First-principles data

Crystal	Space group	System	Method	Remark	Result	experiment
t-HfO$_{2}$	-	-	DFT-PBE	-	calculated band gap E$_{g}$ 4.6 eV	HfO2 (monoclinic, P21/c): band gap 5.7 eV
Ag4BrCl3	P-43m	-	DFT-PBE	doubtful: it includes the strain energy of another functional's geometry	ΔE$_{mix}$ vs. F$\bar{4}$3m AgBr and F$\bar{4}$3m AgCl 1.325 meV per atom	-
NbTaO$_{5}$	P2$_{1}$/m	(010) face, 3.8-Å-thick slab	HSE06@PBE	-	calculated minimum vertical band gap 4.785 eV	-
Fe$_{2}$AsI	P4mm	Sn$_{As}$ center, 25% Sn doping	rev-vdW-DF2	-	density of electronic states g(E) within roughly 0.4 eV on either side of the Fermi level 0.709 states/eV per atom; spin polarization near the Fermi level -7.08 %; total spin moment per cell 18.28 μB; largest single-site spin moment (m$_{max}$) 2.275 μB	-
α-quartz GeO$_{2}$	P3$_{2}$21	-	rigid-ion Morse (force field)	-	V/N 17 Å³ per atom	volume 13.53 Å³/atom (diffraction)
MgCdSSe	P3m1	(11-20) surface, 8.3 Å film	DFT-PBEsol	-	specific surface energy 0.4 J/m²	-
Al$_{5}$Co$_{4}$Ti$_{3}$	Pm	-	SevenNet-0 (machine-learned potential)	-	bulk modulus B 138 GPa	-
1T-TiSe$_{2}$	P$\bar{3}$m1	-	r2SCAN+D3(BJ)	-	V/N 22 Å³ per atom	volume 21.60 Å³/atom (diffraction)
BiSbSTe$_{2}$	-	two-dimensional (2D) nanosheet	PBE+D3(BJ)	-	electron effective mass m* 0.10 mₑ	-
Al$_{6}$C$_{3}$SeS$_{2}$	-	(10$\bar{1}$0)-cut slab, approximately 10 Å in thickness, {11-20}-oriented in the parent hexagonal frame, scandium in place of the outermost aluminum	SCAN	-	E$_{vac}$ − E$_{VBM}$ 3.5 eV	-
Ag5Pb2O6	P-31m	Sn substituting for Pb, 1 in 4	DFT-r2SCAN	-	unit-cell parameter a 5.915 Å; c 6.444 Å; mean dopant–neighbour distance over the 6 closest atoms 2.106 Å; relative change in mean atomic volume -1.759 %	-
WTa$_{4}$C$_{5}$	Immm	-	DFT-PBEsol	-	unit-cell parameter a 3.127 Å; b 4.417 Å; c 15.65 Å; theoretical density 14.87 g/cm^3; average nearest-neighbour interatomic distance 2.205 Å; minimum distance between any two atoms 2.198 Å	-
ZrHfSe$_{4}$	C2/m	two-dimensional (2D) nanosheet, 1 monolayer	HSE06@PBE	-	electron affinity χ 4.7 eV	-
wurtzite GaN	P63mc	-	DFT-PBE	-	formation energy per atom -0.5 eV per atom	formation enthalpy -160 kJ/mol (298 K, thermochemical tables)
GeSi$_{2}$C$_{2}$Sn	P3m1	neutral Va$_{Ge}$ center, 24-atom host supercell	LAK	-	density of electronic states g(E) within roughly 0.4 eV on either side of the Fermi level 0.161 states/eV per atom	-
ScVAl2	Pmmm	(110) surface, 4.6 Å film	DFT-PBE	-	density of electronic states g(E) within roughly 0.2 eV on either side of the Fermi level 0.893 states/eV per atom	-
Te2GeO6	P21/c	-	PET-OMAD-S (machine-learned potential)	-	V/N 14 Å³ per atom	volume 14.81 Å³/atom (293 K, diffraction)
ZrHfS$_{2}$Te$_{2}$	Pm	two-dimensional (2D) nanosheet, thickness of 2 layers	PBE+D3(BJ)	-	average nearest-neighbour interatomic distance 2.648 Å; vertical height h between the lowest and highest atoms 9.514 Å; mean spacing of neighbouring layers 6.259 Å	-
GaAsP$_{2}$	Cm	-	PET-OMat-S+D3(BJ) (machine-learned potential)	-	VRH shear modulus G 40.54 GPa; E$_{VRH}$ 97.68 GPa; isotropic Poisson ratio (VRH) 0.205	-
HfTiGeSi3	C2	-	SevenNet-l3i5 (machine-learned potential)	-	bulk modulus B 125 GPa	-
C15 CaAl2	Fd-3m	Pb substituting for Al, 1 in 16	DFT-PBEsol	-	density of electronic states g(E) within roughly 0.4 eV on either side of the Fermi level 0.490 states/eV per atom	-
hexagonal NiCsF$_{3}$	-	-	DFT-PBEsol	-	largest single-site spin moment (m$_{max}$) 1.617 μB	ordered moment 2.26 μB (for Ni, neutron diffraction)
In$_{2}$PSb	R3m	(11$\bar{2}$0) face, 4.4-Å-thick slab	DFT (LDA)	-	electron affinity χ 3.6 eV	-
ferroelectric LiNbO3	R3c	(11-20) surface, 7.7 Å film	HSE06@PBE	-	calculated band gap E$_{g}$ 4.8 eV	LiNbO3 (R3c): optical gap 3.72 eV (single crystal, undoped)
rhombohedral Al4C3	R-3m	neutral C vacancy (5-fold site), under +1.5% of biaxial strain in the (0001) plane, 49-atom cell, Al-rich	WC	doubtful: it includes the strain energy of another functional's geometry	defect formation enthalpy ΔH$_{f}$ 2.6 eV	-
TiZrSi$_{2}$	Pmc2$_{1}$	-	DFT-r2SCAN	-	density of electronic states g(E) within roughly 0.2 eV on either side of the Fermi level 0.271 states/eV per atom	-
AlBN$_{2}$	P3m1	(11$\bar{2}$0) face, 10.0-Å-thick slab	HSE06@PBE	-	calculated minimum vertical band gap 3.853 eV	-
GdSb	-	(001) film, about 9 Å thick, with Lu for the outermost Gd	DFT (LDA)	-	electron work function 4.3 eV	-
Rh$_{2}$LaB$_{2}$C	I4/mmm	(100) face, 3.9-Å-thick slab	DFT-r2SCAN	-	density of electronic states g(E) within roughly 0.2 eV on either side of the Fermi level 0.363 states/eV per atom	-
Ta2O5	Cmmm	neutral Cu interstitial, under +1.5% of biaxial strain in the (001) plane, 42-atom cell, Ta-rich	RPBE	doubtful: it includes the strain energy of another functional's geometry	defect formation enthalpy ΔH$_{f}$ 2.5 eV	-
orthorhombic FeS$_{2}$	-	neutral Va$_{S}$ center, 24-atom host supercell	DFT-r2SCAN	-	mean radial shift ⟨Δr⟩ of the defect's first neighbours (negative if inward) -0.009 Å; maximum displacement of a host atom from its unrelaxed position 0.238 Å	-
In2AlGaSe2Te2	Pm	sheet, 2 layers	HSE06@PBE	-	calculated band gap E$_{g}$ 1.5 eV	-